Simulation summary

Formula; Space group; System; Method; Remark; Result; expt.
YSc₄AlN₆; Cm, monoclinic; selenium-for-nitrogen substitution (SeN) (next to 1 Al, 3 Sc and 2 Y), 1 in 12; HSE; -; "calculated widest band gap in the vicinity of the Fermi level 1.170 eV; calculated highest occupied to lowest unoccupied eigenvalue gap 0.000 eV"; -
In5GaP5As; Cm; Si substituting for In (site 1 of 5), 1 in 15; HSE; -; "calculated widest band gap in the vicinity of the Fermi level 1.243 eV; calculated highest occupied to lowest unoccupied eigenvalue gap 0.000 eV"; -
HgZn₅Te₆; P3m1, trigonal; neutral native zinc interstitial (Znᵢ), 36-atom cell; GGA-PBEsol; doubtful: a label or description may not fit the structure that was computed; "calculated widest band gap in the vicinity of the Fermi level 0.447 eV; calculated highest occupied to lowest unoccupied eigenvalue gap 0.447 eV"; -
ordered CdSe₀.₆₂₅Te₀.₃₇₅; Pm, monoclinic; neutral cadmium-site vacancy (VCd) (site 4 of 8), 32-atom cell; optB88-vdW; -; "calculated widest band gap in the vicinity of the Fermi level 0.378 eV; calculated highest occupied to lowest unoccupied eigenvalue gap 0.000 eV"; -
Mg₃Cd₃SSe₅; Cm, monoclinic; mercury-for-cadmium substitution (HgCd) (site 2 of 3), 1 in 9; HSE; -; "calculated widest band gap in the vicinity of the Fermi level 2.338 eV; calculated highest occupied to lowest unoccupied eigenvalue gap 2.338 eV"; -
baddeleyite titanium dioxide; -; germanium-for-oxygen substitution (GeO) (3-fold site), 6.25% Ge; DSH; -; "calculated widest band gap in the vicinity of the Fermi level 2.084 eV; calculated highest occupied to lowest unoccupied eigenvalue gap 1.112 eV; total spin magnetic moment of the cell 2 μB; maximum local spin moment 0.716 μB"; undoped TiO2 (anatase, I41/amd): band gap 3.2 eV
TaOCl₂Br; C2/m, monoclinic; sulfur-for-chlorine substitution (SCl) (2-fold site), 1 in 12; optPBE-vdW; doubtful; calculated widest band gap in the vicinity of the Fermi level 1.613 eV; -
GaAl₃B₂As₆; P3m1, trigonal; -; HSE; -; "calculated widest band gap in the vicinity of the Fermi level 0.904 eV; calculated highest occupied to lowest unoccupied eigenvalue gap 0.904 eV"; -
Sn2CN2O; Pccn; Br substituting for O, 1 in 8; HSE; doubtful: the cell isn't fully relaxed; "calculated widest band gap in the vicinity of the Fermi level 0.981 eV; calculated highest occupied to lowest unoccupied eigenvalue gap 0.981 eV; total spin magnetic moment of the cell 1 μB; maximum local spin moment 0.081 μB"; -
MgMn₂P₂O₈F₂; P1, triclinic; neutral magnesium-on-manganese antisite defect (MgMn) (site 1 of 2), 30-atom cell; DD-PBE0; -; "calculated widest band gap in the vicinity of the Fermi level 3.070 eV; calculated highest occupied to lowest unoccupied eigenvalue gap 3.070 eV; total spin magnetic moment of the cell 11 μB; maximum local spin moment 3.759 μB"; -
B-type scandia; C2/m, monoclinic; lanthanum-for-scandium substitution (LaSc) (site 3 of 3), 1 in 12; r²SCAN; -; "calculated widest band gap in the vicinity of the Fermi level 4.126 eV; calculated highest occupied to lowest unoccupied eigenvalue gap 4.126 eV"; undoped Sc2O3 (Ia-3): band gap 6.0 eV (approximate)
InGa₃Se₃S; R3m, rhombohedral; neutral gallium-on-selenium antisite defect (GaSe) (site 1 of 3), 32-atom cell; TPSSh; -; "calculated widest band gap in the vicinity of the Fermi level 0.204 eV; calculated highest occupied to lowest unoccupied eigenvalue gap 0.000 eV"; -
Cd2Zn2S3Se; P2; Sb substituting for Se, 1 in 4; HSE; doubtful; calculated widest band gap in the vicinity of the Fermi level 0.770 eV; -
Hf₃N₂O₃; Cmc2₁, orthorhombic; sulfur-for-nitrogen substitution (SN) (3-fold site), 1 in 8; MS1; -; "calculated widest band gap in the vicinity of the Fermi level 3.167 eV; calculated highest occupied to lowest unoccupied eigenvalue gap 0.000 eV"; -
moganite (SiO2); C2/c; Li substituting for Si (site 2 of 2), 1 in 18; HSE; -; "calculated widest band gap in the vicinity of the Fermi level 4.105 eV; calculated highest occupied to lowest unoccupied eigenvalue gap 1.501 eV; total spin magnetic moment of the cell 3 μB; maximum local spin moment 0.736 μB"; undoped SiO2 (phase not stated): band gap 9.0 eV (indirect)
Ba₂ScSbO₆; Fm-3m, cubic; -; HSE; -; "calculated widest band gap in the vicinity of the Fermi level 5.347 eV; calculated highest occupied to lowest unoccupied eigenvalue gap 5.347 eV"; band gap 4.2 eV (powder, diffuse reflectance)
Y₃RuO₇; C222₁, orthorhombic; lutetium-for-yttrium substitution (LuY) (6-fold site), 1 in 12; HISS; not the ground state; "calculated widest band gap in the vicinity of the Fermi level 2.895 eV; calculated highest occupied to lowest unoccupied eigenvalue gap 2.895 eV; total spin magnetic moment of the cell 12 μB; maximum local spin moment 1.966 μB"; -
chalcopyrite zinc germanium phosphide; -; lead-for-germanium substitution (PbGe), 10% Pb; r2SCAN+rVV10+SOC; -; "calculated widest band gap in the vicinity of the Fermi level 1.229 eV; calculated highest occupied to lowest unoccupied eigenvalue gap 1.229 eV"; undoped ZnGeP2 (chalcopyrite, I-42d): band gap 2.2 eV (298 K)
PtTeCl₂; P2₁/m, monoclinic; -; B3LYP; -; "calculated widest band gap in the vicinity of the Fermi level 2.525 eV; calculated highest occupied to lowest unoccupied eigenvalue gap 2.525 eV"; -
Ta₂VO₆; C2/m, monoclinic; neutral tantalum-site vacancy (v_Ta), 36-atom cell; HSE; -; "calculated widest band gap in the vicinity of the Fermi level 2.580 eV; calculated highest occupied to lowest unoccupied eigenvalue gap 2.580 eV; total spin magnetic moment of the cell 7 μB; maximum local spin moment 1.602 μB"; -
Al5B2P2As5; R3m; In substituting for Al (site 2 of 5), 1 in 15; PBE0@PBE; -; "calculated widest band gap in the vicinity of the Fermi level 1.542 eV; calculated highest occupied to lowest unoccupied eigenvalue gap 1.542 eV"; -
AsNbO₄; P2₁, monoclinic; -; optB86b-vdW; -; "calculated widest band gap in the vicinity of the Fermi level 2.918 eV; calculated highest occupied to lowest unoccupied eigenvalue gap 2.918 eV"; -
FeVO4; I-4m2; -; PBE0-1/3; -; "calculated widest band gap in the vicinity of the Fermi level 5.649 eV; calculated highest occupied to lowest unoccupied eigenvalue gap 5.649 eV; maximum local spin moment 4.062 μB"; FeVO4 (P-1): optical gap 2.1 eV, ordered moment 4.51 μB (for Fe, the largest of three sites, along the ellipse's major axis, at 2 K, by neutron diffraction)
La₂Y₃LuO₉; P3m1, trigonal; -; HSE06@PBE; -; "calculated widest band gap in the vicinity of the Fermi level 5.777 eV; calculated highest occupied to lowest unoccupied eigenvalue gap 5.777 eV"; -
PbHgSSe; P3m1; -; r²SCAN; -; "calculated widest band gap in the vicinity of the Fermi level 1.068 eV; calculated highest occupied to lowest unoccupied eigenvalue gap 1.068 eV"; -
Cs3PdH5; P4/mbm; neutral Pd vacancy, 36-atom cell; HSE; -; "calculated widest band gap in the vicinity of the Fermi level 2.554 eV; calculated highest occupied to lowest unoccupied eigenvalue gap 0.175 eV; total spin magnetic moment of the cell 0.001 μB; maximum local spin moment 0.000 μB"; -
Al₇PAs₆; R3m, rhombohedral; neutral arsenic-site vacancy (VAs) (site 4 of 6), 42-atom cell; r²SCAN; doubtful; calculated widest band gap in the vicinity of the Fermi level 0.734 eV; -
pyrite-type platinum pernitride; -; beryllium-for-platinum substitution (BePt), 1 in 8; SCAN+rVV10; -; "calculated widest band gap in the vicinity of the Fermi level 1.247 eV; calculated highest occupied to lowest unoccupied eigenvalue gap 0.000 eV"; -
In₅Al₂Sb₇; Cm, monoclinic; boron-for-aluminum substitution (BAl) (site 1 of 2), 1 in 6; HSE; -; "calculated widest band gap in the vicinity of the Fermi level 0.357 eV; calculated highest occupied to lowest unoccupied eigenvalue gap 0.357 eV"; -
ordered PbS₀.₆₂₅Se₀.₃₇₅; Pm, monoclinic; -; LDA; -; "calculated widest band gap in the vicinity of the Fermi level 0.234 eV; calculated highest occupied to lowest unoccupied eigenvalue gap 0.234 eV"; -
Mg₂Cd₅ZnS₈; Cm, monoclinic; neutral native magnesium interstitial (Mgᵢ), 32-atom cell; GW (G₀W₀@PBEsol); -; "calculated widest band gap in the vicinity of the Fermi level 1.490 eV; calculated highest occupied to lowest unoccupied eigenvalue gap 1.490 eV"; -
YTlSSe; P6₃mc, hexagonal; tellurium-for-selenium substitution (TeSe), 1 in 8; HSE; -; "calculated widest band gap in the vicinity of the Fermi level 1.930 eV; calculated highest occupied to lowest unoccupied eigenvalue gap 1.930 eV"; -